Computed values

monoclinic tantalum niobium oxide (TaNbO₅) [P2₁/m]; GGA-PBEsol; volume per atom 13.8 A^3/atom
rhombohedral CuGaSTe [R3m], uniaxial [0001] strain of -2%; GGA-PBEsol; volume per atom 22.0 A^3/atom
Mg3CdF8 [Pm-3m]; GGA-PBE; volume per atom 11.3 A^3/atom
tetragonal intermetallic Fe₅Co₄Ni [P4/mmm]; r²SCAN; volume per atom 11.5 A^3/atom
WMoS2Se2 [P-6m2], -1% biaxial strain in the (0001) plane; PBEsol+D3(BJ)-ATM; volume per atom 17.4 A^3/atom
rhombohedral zinc indium aluminum oxide (Zn₃InAlO₆) [R3m]; LDA; volume per atom 11.1 A^3/atom
tetragonal ordered PbCd₁.₅Zn₀.₅Se₃ [P4/mmm], at p = 0.5 GPa; GGA-PBEsol; volume per atom 23.6 A^3/atom
orthorhombic ordered Ta₀.₅Nb₀.₅P [Imm2], Imm2 site ordering, fraction of unlike pairs = 33%; SevenNet-0 (machine-learned potential); volume per atom 16.1 A^3/atom
rhombohedral AlAsGaN [R3m]; PET-MAD-S 1.6 (machine-learned potential); volume per atom 15.6 A^3/atom
rock-salt BrCs, biaxially strained by -1.5% in the (001) plane; PBE+D4; volume per atom 47.4 A^3/atom
tetragonal palladium cobalt silicide (PdCoSi₄) [P4/mmm]; GGA-PBEsol; volume per atom 14.0 A^3/atom
tetragonal intermetallic Co₂HfGa₂ [I4/mmm]; GGA-PBE; volume per atom 14.8 A^3/atom
Hg7ZnSe3Te5 [R3m]; PET-OMAD-S (machine-learned potential); volume per atom 31.6 A^3/atom
cubic yttrium scandium oxide (YScO₃) [Pm-3m]; GGA-PBE; volume per atom 13.0 A^3/atom
Ta2S5 [I4/mmm], at 3 GPa; LDA; volume per atom 30.3 A^3/atom
monoclinic samarium iron molybdenum germanide (Sm₂Fe₂MoGe₄) [P2₁/c]; GGA-PBE; volume per atom 17.8 A^3/atom
cubic ordered AlSb₀.₂₅As₀.₇₅ [P-43m], biaxially strained by +1.5% in the (001) plane; r²SCAN; volume per atom 24.8 A^3/atom
Fe4AuC2P [I4/mcm]; GGA-PBE; volume per atom 10.8 A^3/atom
monoclinic GeO₃Zn [C2/c], uniaxial [001] strain of +1.2%; rigid-ion Morse (force field); volume per atom 13.4 A^3/atom
tetragonal potassium lead tin iodide (K₂PbSnI₆) [P4/mmm]; GGA-PBE; volume per atom 50.6 A^3/atom
rhombohedral ordered Sc₀.₅Ga₀.₅N [R-3m], biaxially strained by +0.5% in the (0001) plane; GGA-PBEsol; volume per atom 10.3 A^3/atom
tetragonal GeSc₂Se₂Te₂ [I-4m2], biaxially strained by -2.4% in the (001) plane; WC; volume per atom 24.1 A^3/atom
2H-S₂Ta; PBE+D3(BJ); volume per atom 18.9 A^3/atom [lab value: volume = 19.18 Å³/atom (diffraction)]
fluorite O₂Ti; GFN1-xTB (tight binding); volume per atom 9.0 A^3/atom [lab value: O2Ti (P42/mnm): volume = 10.40 Å³/atom (diffraction)]